Calculated properties

Calculations on a (100)-oriented surface of rhodium(III) oxide(II) (10.8 Å thin film) with rev-vdW-DF2 yield an E_vac − E_CBM of 4.5 eV. With DFT (PBEsol), we obtain for neutral antimony on the vanadium site in tetragonal vanadium cobalt antimonide (V4Co5Sb5) in I-4 (relative to the pure elements, supercell of 28 atoms) an E_f of 1.8 eV. With r2SCAN meta-GGA, we obtain for a (100)-oriented surface of tetragonal TiGeO4 in I-4m2 (3.7 Å thin film) an IP of 8.5 eV. Calculations on tetragonal copper cadmium indium sulfide (CuCd2InS4) in I-42m with r2SCAN meta-GGA yield an average volume per atom of 23 Å3/atom. With DFT-LDA, we obtain for a (010)-oriented surface of monoclinic Ca-Mg-Cu compound CaMgCu in P2_1/c (8.5 Å thin film) a work function φ of 3.2 eV. Calculations on Sr2Au7Zn in P-4m2 with optB88-vdW yield a mean density of states in a window of roughly ±0.4 eV centred on EF of 0.389 states/eV per atom. With N12-SX, we obtain for a (11-20)-oriented surface of trigonal barium bismuth oxide (BaBi2O6) in P-31m (8.4 Å thin film) a computed bandgap energy of 2.7 eV. As measured, bulk BaBi2O6 (P-31m) has an optical gap of 2.6 eV (diffuse reflectance). With r2SCAN+SOC, we obtain for a (110)-oriented surface of tetragonal V-Au compound V8Au in I4/mmm (6.3 Å thin film) a work function φ of 4.7 eV. With DFT (PBEsol), we obtain for the (010) surface of Sc3Ta2NbC6 in C2/m (4.8 Å film) a surface energy of 3.6 J/m^2. Calculations on monoclinic Ag2CdSiSeTe3 in Cm with GW (G0W0 from r2SCAN) yield a computed Eg (direct) of 1.111 eV. With r2SCAN+D3(BJ), we obtain for monoclinic hafnium oxide a formation enthalpy of -3.8 eV/atom. As measured, it has a formation enthalpy of -1113 kJ/mol (monoclinic, 298 K). Calculations on a (001)-oriented surface of tetragonal Co-Ni compound CoNi2 in I4_1/amd (10.3 Å thin film) with BEEF-vdW yield a net magnetic moment μ of 1.1 Bohr magnetons per atom. Calculations on a lead-for-tantalum substitution in trigonal Ta-Nb-W compound TaNbW4 in P-3m1 (1/6 substitution) with optB88-vdW (remark: doubtful: it includes the strain energy of another functional's geometry) yield a substitution energy of 3.8 eV. Calculations on a (100) film of YCu2Si2 (about 8 Å thick, with Ni for the outermost Cu) with HSE06 hybrid DFT yield a computed bandgap energy of 0.0 eV. Calculations on the neutral carbon interstitial in hexagonal Mg-Cu-Al compound MgCu6Al in P-6m2 (relative to the pure elements, supercell of 24 atoms) with MACE-MPA-0 (machine-learned potential) yield an E_f of 2.4 eV. With HISS, we obtain for the (100) surface of Mo5Ag in C2/m (7.7 Å film) (remark: doubtful: it includes the strain energy of another functional's geometry) a surface energy of 2.9 J/m^2. With HISS, we obtain for a selenium-for-oxygen substitution (site 3 of 5) in triclinic CaGe2O5 (dopant: Se, 3.33%) (remark: doubtful: the cell isn't fully relaxed) a computed max. energy gap near EF of 4.787 eV and a computed energy gap between occupied and unoccupied states of 4.787 eV. Calculations on rhombohedral yttrium indium titanium sulfide (Y3In3TiS8) in R-3m with r2SCAN meta-GGA yield an a-axis lattice constant of 7.746 angstrom and a cell length c of 22.24 angstrom. Calculations on a neutral tin interstitial in monoclinic Sn3Ge3Si10 in Cm (relative to the pure elements, supercell of 32 atoms) with DFT (PBEsol) yield an E_f of 2.3 eV. Calculations on the (100) surface of Al2S3 in C2/m (22.3 Å film) with HSE06 hybrid DFT yield a surface energy of 0.2 J/m^2. Calculations on AsS in P212121 with r2SCAN+D3(BJ) yield an a-axis lattice constant of 5.508 angstrom, a b of 8.377 angstrom and a cell length c of 9.615 angstrom. With r2SCAN+rVV10, we obtain for a 2D slab of calcium manganese bromide (Ca2MnBr6) a largest on-site spin moment of 4.632 μB. Calculations on a (110)-oriented surface of orthorhombic cesium iodate in Pmn2_1 (15.0 Å thin film) with r2SCAN meta-GGA yield an IP of 6.0 eV. With HSE06 hybrid DFT, we obtain for tetragonal Mg-Hf-Zn compound MgHf4Zn in P4/mmm (remark: doubtful: it includes the strain energy of another functional's geometry) a formation enthalpy of -0.1 eV/atom. With DFT (PBEsol), we obtain for a germanium-for-carbon substitution in rock-salt zirconium carbide in Fm-3m (1/16 substitution) a substitution energy of 2.4 eV. With DFT (PBEsol), we obtain for triclinic FrAgSnCl5F in P1 (remark: doubtful) a harmonic mean of the directional hole effective masses of 6.255 mₑ. Calculations on Sb2S2Se in C2/m with HSEsol yield a computed max. energy gap near EF of 1.243 eV and a computed energy gap between occupied and unoccupied states of 1.243 eV. In experiments on Sb2S2Se (alloy, Pnma), the band gap is 1.42 eV (film, optical transmission). With HSE06 hybrid DFT, we obtain for a (100)-oriented surface of tetragonal La2Y2Ge2O in I4/mmm (11.3 Å thin film) (remark: doubtful: it includes the strain energy of another functional's geometry) a surface energy of 1.1 J/m^2. With r2SCAN+SOC, we obtain for Ga substituting for Sn in Hf2SnGeO8 in Cmm2 (1 in 4) a substitution energy of 1.6 eV. With DFT-LDA, we obtain for a neutral missing niobium atom in tetragonal Ti-Nb-Zn compound TiNbZn2 in P4/mmm (supercell of 32 atoms) a mean density of states in a window of roughly ±0.4 eV centred on EF of 0.812 states/eV per atom. With HSE06 hybrid DFT, we obtain for a (110)-oriented surface of cubic manganese iron germanide (MnFe2Ge) in F-43m (4.0 Å thin film) a computed bandgap energy of 0.0 eV. With DFT-LDA, we obtain for a (11-20)-oriented surface of hexagonal yttrium copper phosphide (YCuP) in P-6m2 (11.7 Å thin film) (remark: doubtful: it includes the strain energy of another functional's geometry) a surface energy of 1.8 J/m^2.